HSE06@PBE gives a sheet of SnS2 (-1.6% uniaxial strain along a shortest lattice vector) a calculated smallest direct gap of 2.633 eV. PBE gives a free-standing 2D crystal of Bi2GaSbTe6 a calculated smallest direct gap of 0.645 eV. GW (G₀W₀@PBE) predicts that YAlN2 (P4/mmm, No. 123) has a calculated smallest direct gap of 0.828 eV. In experiments on InP (P63mc), the band gap is 1.42 eV (nanostructure, 300 K, photoluminescence). PW91 gives wurtzite InP (P63mc) a calculated smallest direct gap of 0.679 eV. PBEsol gives Mg2CdZnSe4 (P4mm, No. 99) (remark: doubtful: the gap is so narrow that the bands may be crossed or inverted) a calculated smallest direct gap of 0.456 eV. PBE+D3(BJ) gives AlB5N3P3 (Cm) (-2.4% biaxial strain in the (001) plane, other dimensions held) (remark: doubtful: the gap is so narrow that the bands may be crossed or inverted) a calculated smallest direct gap of 0.673 eV. HSE06@PBE gives MgCd4Zn3O8 (Pm) a calculated smallest direct gap of 1.796 eV. PBE0@PBE predicts that GaAlN2 (P3m1, No. 156) has a calculated smallest direct gap of 4.773 eV. HSE06 gives a sheet of Sn3Ge5S4Se4 (+2% biaxial strain in its plane) a calculated smallest direct gap of 1.427 eV. PBE predicts that GeSi11 (C2) has a calculated smallest direct gap of 0.710 eV. HSE06@PBE predicts that Mg3CdZn2Te6 (P3m1, No. 156) has a calculated smallest direct gap of 1.784 eV. HSE06@PBE predicts that cubic PbZrO3 (starting symmetry: Pmmm) has a calculated smallest direct gap of 3.496 eV.